Formula	Symmetry	Case	Functional	Remark	Calculated E_g [eV]	experimental value
Sn₂S₂SeTe	P3m1, No. 156	+1% uniaxial strain along [1-100], other dimensions held	HSE06+D3(BJ)	-	0.00	-
NiRuMoNb	P1̄, No. 2	-	HSE	-	0.00	-
ZnSbP	I2₁2₁2₁, No. 24	on the lattice of ZnAsP	AM05	-	0.00	-
CdMgSe₂	Cm, No. 8	-	r2SCAN-L	-	1.83	-
ZnZrHfN	C2/m, No. 12	-	HSE	-	0.00	-
Al₃Ag₄	Immm, No. 71	-1% biaxial strain in the (001) plane	r²SCAN	-	0.00	-
SrMn2P2	P-3m1	-	DFT-LDA	-	0.00	-
corundum-type indium sulfide	-	-	evGW@r2SCAN	-	1.51	In2S3 (beta, tetragonal, I41/amd): band gap 2.0 eV (single crystal, optical absorption)
Cu₅Si (pentacopper silicide)	P6̄2m, No. 189	-3% uniaxial strain along [11-20], other dimensions held	HSE	-	0.00	-
Ta3RuCN3	Pm	-	r2SCAN+SOC	-	0.00	-
InNaRb₂F₆	I4/m, No. 87	+1.2% biaxial strain in the (110) plane	HISS+SOC	-	8.83	-
2H-silicon carbide	-	-	B3LYP	-	4.00	band gap 3.3 eV (2H, 298 K, indirect, approximate)
SrSe4	C2/c	-	GGA-PBEsol	-	0.43	-
VS (vanadium monosulfide)	P6̄m2, No. 187	on the lattice of TiS	WC	-	0.00	-
Au₂Cs₃I	Immm, No. 71	-3% uniaxial strain along [001], other dimensions held	HSE	-	3.26	-
Ba2ZnCu	P4/mmm	-	r²SCAN	-	0.00	-
In3AlAs4	P3m1	-	DD-RSH-CAM	-	0.86	-
Pt₈MoCr	P4/m, No. 83	-	BEEF-vdW	doubtful: the cell isn't fully relaxed	0.00	-
Rb2Sr2AsSb	P4mm	on the lattice of Rb2Ca2AsSb	M06	-	2.49	-
kesterite-type CZTSe	-	-2% uniaxial strain along [001]	GGA-PBEsol	-	0.00	unstrained Cu2ZnSnSe4 (tetragonal, I-4): band gap 1.0 eV
Cu2MnSiSe4	I-42m	-	SCAN	-	0.95	-
Al₃CuRh₂	P3m1, No. 156	-	GGA-PBEsol	-	0.00	-
BiSb₃S₄Te₂	Cm, No. 8	-	r2SCAN0	-	1.42	-
Sr₃BaO₄	Pm3̄m, No. 221	+2% biaxial strain in the (001) plane	TASK	-	3.80	-
Zn₃C	R3̄m, No. 166	-	HSE	-	0.00	-
Ga₃CuAs₂Te₂	P4̄m2, No. 115	-0.5% biaxial strain in the (110) plane	evGW0@r2SCAN	-	0.76	-
TiZrHfS₆	Cm, No. 8	-2.4% uniaxial strain along [010]	HSE06+D3(BJ)	-	1.14	-
ScNb2Mg	P4/mmm	-	r²SCAN	-	0.00	-
Ga₂BeSiN₄	I4̄2m, No. 121	on the lattice of BeAl2SiN4	HSE	-	4.73	-
Na2BiInSe4	P2/m	-	HSE	-	1.27	-
InAgRbF₆	C2, No. 5	-	HSE	-	0.00	-
ScVO₄ (scandium vanadate)	P2/c, No. 13	at 3 GPa	HSE	-	3.37	ScVO4 (I41/amd) at ambient pressure: optical gap 3.49 eV (77 K, lowest band of the luminescence excitation spectrum)